Simulation summary

We ran DFT (PBEsol) on ScGaAlN3 [I4mm] (remark: doubtful) and found that its CBM effective mass is 0.25 m_0.
When CsKS2 [Imm2] is calculated with r2SCAN+D3(BJ), the CBM effective mass is 0.73 m_0.
When CdHg6Te7 [R3m] is calculated with BEEF-vdW, the heat of formation is -0.10 eV atom⁻¹.
When Ga3In2As4Sb [R3m] is calculated with r2SCAN meta-GGA, the crystal density is 5.433 g/cm^3, the mean nearest-neighbour distance is 2.530 Å, the cell parameter a is 4.193 Å, the unit-cell parameter c is 51.80 Å and the average distance from the In site to its 4 nearest neighbors is 2.657 Å.
When CaMg2ZnBi2N6 [P1] is calculated with r2SCAN meta-GGA, the crystal density is 5.999 g/cm^3, the mean nearest-neighbour distance is 2.087 Å, the cell parameter a is 5.557 Å, the length of lattice vector b is 6.116 Å, the unit-cell parameter c is 6.150 Å and the Mg–neighbour distance averaged over the 4 closest atoms is 2.097 Å.
We ran r2SCAN meta-GGA on LiZrIrGe [F-43m] and found that its heat of formation is -0.86 eV atom⁻¹.
We ran MGGAC on calcium indate [Fd-3m] and found that its CBM effective mass is 0.32 m_0.
When PbSb2SnO6 [R3] is calculated with DFT (PBEsol), the crystal density is 5.913 g/cm^3, the mean nearest-neighbour distance is 2.034 Å, the cell parameter a is 6.036 Å, the unit-cell parameter c is 17.77 Å and the average distance from the Sb site to its 6 nearest neighbors is 2.653 Å.
When ScIr3B2 [P6/mmm] is calculated with DFT (PBEsol), the calculated band gap is 0.00 eV.
We ran PET-OMat-S (machine-learned potential) on Zn4S2SeTe [C2/m] and found that its mean atomic volume is 19.4 Å^3/atom.
When VAu5 [P2/m] ((001) plane strained biaxially by +0.75%) is calculated with r2SCAN meta-GGA, the mean atomic volume is 17.3 Å^3/atom.
We ran DFT (PBEsol) on KNN [R3m] (remark: without LO-TO splitting) and found that its top zone-centre optical mode is 909 cm^-1.
We ran GFN1-xTB (tight binding) on In4AsP3 [Pm-3m] (ε_[110] = -2%, uniaxial) and found that its lowest zone-centre optic mode frequency (negative when imaginary) is 30.19 cm^-1.
When Y2InCu3O6 [C2/m] is calculated with r2SCAN meta-GGA, the calculated minimum direct band gap is 2.180 eV.
We ran TASK on gallium(II) sulfide [R-3m] and found that its calculated band gap is 2.64 eV. In the lab, GaS (3-layer polytype, R-3m) shows a band gap of 2.55 eV (film, room-temperature photoluminescence).
We ran DFT (PBEsol) on SrPtBi2 [Cmmm] (remark: without LO-TO splitting) and found that its top zone-centre optical mode is 153 cm^-1.